Calculated properties

CdSnBr6 (R-3)
functional: DFT-HSE06
theoretical minimum direct band gap: 1.972 eV

mercury zinc selenide (HgZn6Se7) (R3m, no. 160)
functional: DFT-r2SCAN
theoretical minimum direct band gap: 0.809 eV

BaPbTi2O6 (Amm2), +0.8% uniaxial strain along [010]
functional: HSE03
theoretical minimum direct band gap: 3.590 eV

CaSnC2O6 (R-3), -1.5% biaxial strain in the (0001) plane
functional: DFT-HSE06
theoretical minimum direct band gap: 4.662 eV
m_h* (harmonic average over directions): 3.103 m_0
energy difference ΔE with respect to the unstrained lattice: 2.235 meV atom⁻¹
mean in-plane stress σ_∥ (positive = tensile): -1.627 GPa

Ga7AlTe2Se6 (P3m1), +2% uniaxial strain along [1-100], other dimensions held
functional: GLLB-SC
theoretical minimum direct band gap: 1.314 eV

MgGeO3 (R3, no. 146)
functional: LAK
theoretical minimum direct band gap: 3.921 eV
lab value: MgGeO3 (Pbca): optical gap = 5.68 eV (polycrystal, 295 K, diffuse reflectance)

SrCaO2 (R-3m), +2% biaxial strain in the (0001) plane, other dimensions held
functional: DFT-HSE06
theoretical minimum direct band gap: 5.204 eV
m_h* (harmonic average over directions): 0.928 m_0
energy difference ΔE with respect to the unstrained lattice: 9.012 meV atom⁻¹
mean in-plane stress σ_∥ (positive = tensile): 4.554 GPa

calcium magnesium oxide (CaMgO2) (Pmmn, no. 59)
functional: optB88-vdW
theoretical minimum direct band gap: 4.223 eV

ordered Ga0.5Al0.5As (P3m1, no. 156)
functional: r2SCAN+SOC
theoretical minimum direct band gap: 1.194 eV

MgTl2CdF6 (P4/mmm), at 3 GPa
functional: M06-HF
theoretical minimum direct band gap: 11.68 eV

Cd3HgSe2Te2 (Amm2)
functional: sX-LDA
theoretical minimum direct band gap: 0.596 eV
median optical transition energy E_med: 4.335 eV

Xe (P63/mmc)
functional: HSE06+D3
theoretical minimum direct band gap: 7.382 eV
m_h* (harmonic average over directions): 2.186 m_0
isotropic shear modulus μ (Hill approximation): 0.88 GPa
Hill-averaged Young's modulus: 2.25 GPa
C11: 2.96 GPa
C12: 1.28 GPa
lab value: Xe (Fm-3m): band gap = 9.3 eV (6 K, Wannier fit to the exciton series in reflectivity)

AlOCl, ultrathin sheet, lattice parameters set to VOCl values
functional: HSEsol
theoretical minimum direct band gap: 7.047 eV

ordered In0.8Ga0.2P (I-4, no. 82)
functional: DFT-HSE06
theoretical minimum direct band gap: 1.609 eV
lab value: In0.8Ga0.2P (alloy, F-43m): band gap = 1.54 eV (single crystal, 300 K, direct, absorption)

C14H4Te12 (P-1, no. 2)
functional: HSEsol
theoretical minimum direct band gap: 1.042 eV

indium vanadium oxide (In3VO7) (R3m, no. 160)
functional: GW (G₀W₀@r2SCAN)
theoretical minimum direct band gap: 4.296 eV

C2H4N2Se2 (P21/c, no. 14)
functional: HSE06+D3
theoretical minimum direct band gap: 2.749 eV
m_h* (harmonic average over directions): 1.272 m_0

rubidium indium arsenide (RbInAs) (C2/m, no. 12)
functional: TM
theoretical minimum direct band gap: 0.826 eV

RbNaAg2Te2 (P-3m1)
functional: r2SCAN+rVV10
theoretical minimum direct band gap: 0.844 eV

SiO2 (P212121, no. 19), +2% equibiaxial strain in (010)
functional: WC
theoretical minimum direct band gap: 5.773 eV
lab value: unstrained SiO2 (P42/mnm): optical gap = 8.75 eV (single crystal, 290 K, optical absorption threshold)

ordered Ga0.5Al0.5Se (P-6m2, no. 187), lattice parameters set to GaAlTe2 values
functional: r2SCAN+D3(BJ)
theoretical minimum direct band gap: 0.577 eV

C3H6CrN2O6 (P21/m, no. 11), -2.25% equibiaxial strain in (001)
functional: DFT-HSE06
theoretical minimum direct band gap: 2.844 eV

Na4SrTe2F2 (P4/mmm, no. 123), at 4 gigapascals
functional: rev-vdW-DF2
remark: doubtful: the gap is so narrow that the bands may be crossed or inverted
theoretical minimum direct band gap: 0.194 eV

β-HgS (F-43m, no. 216)
functional: sX-LDA
theoretical minimum direct band gap: 0.212 eV
lab value: HgS (F-43m): optical gap = 0.54 eV (film, absorption edge from transmission and reflection)

A-type La2O3
functional: PBE0@PBE
theoretical minimum direct band gap: 6.574 eV
lab value: La2O3 (C-form, Ia-3): optical gap = 5.6 eV (film, onset of strong absorption, UV absorption edge)

Zr2SnSSe5 (Cm, no. 8), (001) in-plane biaxial strain of +1.6%, no out-of-plane cell relaxation
functional: HSE06+D3(BJ)
theoretical minimum direct band gap: 0.985 eV

PbCu2SiTe4 (I222), on the lattice of BaCu2SiTe4
functional: TASK
theoretical minimum direct band gap: 0.913 eV

GeSi5 (C222, no. 21), +1.5% equibiaxial strain in (001)
functional: PBE0
theoretical minimum direct band gap: 1.606 eV

KPF6 (R-3), +1.8% shear strain between [0001] and [11-20]
functional: HISS
remark: doubtful: the cell may not be fully relaxed
theoretical minimum direct band gap: 11.42 eV
m_h* (harmonic average over directions): 5.865 m_0

C6H14O5 (C2, no. 5), at 1.5 gigapascals
functional: DD-r2SCANH
theoretical minimum direct band gap: 10.22 eV

C2H6N10O2 (P-1, no. 2), -2% equibiaxial strain in (001)
functional: HSE06+D3
theoretical minimum direct band gap: 4.681 eV
energy difference ΔE with respect to the unstrained lattice: 2.098 meV atom⁻¹
mean in-plane stress σ_∥ (positive = tensile): -1.363 GPa

InAlPAs (Pmm2, no. 25), at 3 gigapascals
functional: HSE06@PBE
theoretical minimum direct band gap: 2.066 eV